When baddeleyite-type NbNO (P21/c) is calculated with GGA-PBEsol, the lattice constant a is 4.952 Å, the lattice constant b is 5.018 Å, the lattice constant c is 5.167 Å and the β of the conventional cell is 99.94 °. Measurements on it find a = 4.97, b = 5.033, c = 5.193 Å (298 K, X-ray diffraction, on the paper's own axes).
We ran r²SCAN on Zn-site Li (LiZn) in ZnSiN2 (R-3m) (1 in 7) and found that its lattice constant a is 2.817 Å, its lattice constant c is 14.79 Å, its mean distance from the doped site to its 6 nearest neighbours is 2.204 Å and its change in volume per atom is -1.073 %.
We ran GGA-PBEsol on wurtzite SiGe (P63mc) and found that its lattice constant a is 3.913 Å, its lattice constant c is 6.462 Å, its density is 3.904 g/cm³, its mean distance to the nearest neighbour is 2.401 Å and its shortest distance between two atoms other than H is 2.401 Å.
When TaNbN2 (Pmm2) is calculated with GGA-PBEsol, the lattice constant a is 2.865 Å, the lattice constant b is 2.931 Å and the lattice constant c is 5.075 Å.